[PBEsol+U] iron phosphate (FePO4) in #21 (remark: without LO-TO splitting): highest zone-center phonon frequency = 1154 cm⁻¹
[r2SCAN+rVV10] SrHgF4 in #141 (remark: without LO-TO splitting): highest zone-center phonon frequency = 365 cm⁻¹
[hybrid DFT (HSE06)] Li4H(NH2)3 in #1 (remark: without LO-TO splitting): highest zone-center phonon frequency = 3548 cm⁻¹
[DFT (r2SCAN)] RhPSe in #198 (remark: without LO-TO splitting): highest zone-center phonon frequency = 395 cm⁻¹
[r2SCAN+rVV10] cobalt oxyhydroxide (CoO(OH)) in #31 (remark: without LO-TO splitting): highest zone-center phonon frequency = 1659 cm⁻¹
[r2SCAN+rVV10] cadmium indium selenide (CdIn2Se4) in #121 (remark: without LO-TO splitting): highest zone-center phonon frequency = 218 cm⁻¹
[DFT (r2SCAN)] MgW3N6 in #194 (remark: without LO-TO splitting): highest zone-center phonon frequency = 1084 cm⁻¹
[r2SCAN+rVV10] magnesium cyanamide (MgCN2) in #166 (remark: without LO-TO splitting): highest zone-center phonon frequency = 2142 cm⁻¹
[DFT (r2SCAN)] barium titanate (BaTiO3) in #76 (remark: without LO-TO splitting): highest zone-center phonon frequency = 739 cm⁻¹ [observed: BaTiO3 (P4mm): highest zone-centre phonon = 515 cm⁻¹ (single crystal, Raman)]
[PBEsol+U] beta-manganese dioxide (remark: without LO-TO splitting): highest zone-center phonon frequency = 767 cm⁻¹ [observed: MnO2 (lambda, delithiated spinel, Fd-3m): highest zone-centre phonon = 640 cm⁻¹ (powder, ex situ Raman mapping)]
[r2SCAN+D4] Bi3O4I in P4/mmm (remark: without LO-TO splitting): highest zone-center phonon frequency = 498 cm⁻¹
[DFT (r2SCAN)] Rh2O3 in C2/m (remark: without LO-TO splitting): highest zone-center phonon frequency = 594 cm⁻¹